Q: What does DFT (PBEsol) give for CeZr (R-3m) (+1% biaxial strain in the (0001) plane)?
A: The average volume per atom is 24 A^3/atom.

Q: What does rev-vdW-DF2 give for InBNP (P3m1)?
A: The average volume per atom is 15 A^3/atom.

Q: What does rSCAN give for CsCl-type rhodium aluminide (at 5 GPa)?
A: The average volume per atom is 13 A^3/atom.

Task: estimate the DFT (PBE) result for TaVN₂ (Imm2) (uniaxial strain ε = -4.5% along [010]).
Answer: average volume per atom 10 A^3/atom

Q: What does DFT (PBEsol) give for ScV3As5 (P-62m) (at 2 GPa)?
A: The average volume per atom is 22 A^3/atom.

Q: What does SevenNet-l3i5 (machine-learned potential) give for MnFe₂Pd₂Ni₇ (Pmm2) (uniaxial strain ε = -0.8% along [010])?
A: The average volume per atom is 12 A^3/atom.

Q: What does DFT (PBEsol) give for NiPtF₆ (R3̄)?
A: The average volume per atom is 12 A^3/atom.
In experiments on it, the volume is 12.00 Å³/atom (diffraction).

Task: estimate the PET-OMAD-S (machine-learned potential) result for ordered Ge₀.₂₅Si₀.₇₅O₂ (Cmmm).
Answer: average volume per atom 8 A^3/atom

Task: estimate the PET-MAD-S 1.6 (machine-learned potential) result for LiZn₄PBi₂ (P4/mmm).
Answer: average volume per atom 27 A^3/atom

Task: estimate the DFT (r2SCAN) result for PbCrO₃ (Pm3̄m) (remark: not the ground state).
Answer: average volume per atom 11 A^3/atom

Q: What does DFT (PBE) give for Li2Si (R-3m)?
A: The average volume per atom is 17 A^3/atom.

Task: estimate the DFT (PBEsol) result for Li₂Cd₂NAs (R3m).
Answer: average volume per atom 16 A^3/atom

Task: estimate the MEAM (force field) result for L10 NiFe (P4/mmm) (started as Cmmm).
Answer: average volume per atom 12 A^3/atom
As measured, NiFe (P4/mmm) has a volume of 11.49 Å³/atom (diffraction).

Task: estimate the PET-OMat-S (machine-learned potential) result for Ti5CoAl10 (P4mm).
Answer: average volume per atom 15 A^3/atom

Q: What does DFT-LDA give for rutile chromium dioxide (P4₂/mnm) (remark: not the ground state)?
A: The average volume per atom is 9 A^3/atom.
As measured, it has a volume of 9.50 Å³/atom (diffraction).

Task: estimate the PBE+D3(BJ) result for MoWS₂Se₂ (P3m1).
Answer: average volume per atom 19 A^3/atom

Task: estimate the PET-OMat-S (machine-learned potential) result for FeCoPtNi (Pmmm).
Answer: average volume per atom 12 A^3/atom

Q: What does r²SCAN+rVV10 give for ZrGeTe (P4/nmm) (uniaxial strain ε = -2.4% along [001])?
A: The average volume per atom is 21 A^3/atom.
When unstrained ZrGeTe (P4/nmm) is measured, the volume is 21.42 Å³/atom (diffraction).

Q: What does Stillinger-Weber (force field) give for Hg2Zn2SeSTe2 (P3m1) (+1.5% uniaxial strain along [0001])?
A: The average volume per atom is 28 A^3/atom.

Q: What does DFT (PBE) give for Co3Ni5B4 (Amm2) (-3% biaxial strain in the (001) plane)?
A: The average volume per atom is 8 A^3/atom.

Task: estimate the MACE-MPA-0 (machine-learned potential) result for Sc4CuAgAl2 (P4/mmm) (+2% biaxial strain in the (001) plane).
Answer: average volume per atom 20 A^3/atom

Task: estimate the DFT (PBE) result for FePb₂SbO₆ (P4/mmm) (at 4 GPa).
Answer: average volume per atom 13 A^3/atom

Task: estimate the PET-MAD-S 1.6 (machine-learned potential) result for BST50 (Cm) (uniaxial strain ε = -1% along [100]).
Answer: average volume per atom 12 A^3/atom

Q: What does DFT (PBE) give for B2 WMo (Pm-3m)?
A: The average volume per atom is 16 A^3/atom.

Q: What does DFT (r2SCAN) give for Lu2Ge2O5 (P-3m1) (at 1.5 GPa)?
A: The average volume per atom is 14 A^3/atom.

Task: estimate the BLYP result for L1₁-ordered PtCu.
Answer: average volume per atom 15 A^3/atom

Q: What does DFT (r2SCAN) give for SnGeSSe (R3m) (remark: doubtful: it relaxed to a cell whose proportions differ from the given one's by over 8%)?
A: The average volume per atom is 25 A^3/atom.

Task: estimate the PET-OMAD-S (machine-learned potential) result for ordered W₀.₃₇₅Mo₀.₆₂₅N (P3̄m1).
Answer: average volume per atom 10 A^3/atom

Task: estimate the DFT (PBE) result for Dy3Fe20As6 (Fm-3m).
Answer: average volume per atom 14 A^3/atom

Task: estimate the DFT (PBE) result for HgSnSeTe (Ima2) (at 3 GPa).
Answer: average volume per atom 27 A^3/atom

Q: What does DFT (PBEsol) give for 2H-silver?
A: The average volume per atom is 17 A^3/atom.
In the lab, it shows a volume of 17.81 Å³/atom (diffraction).

Q: What does PET-OMat-S+D3(BJ) (machine-learned potential) give for ordered Cd₀.₂Hg₀.₈Te (I4̄m2) (biaxial ε_∥ = +1.5%, (100) plane)?
A: The average volume per atom is 36 A^3/atom.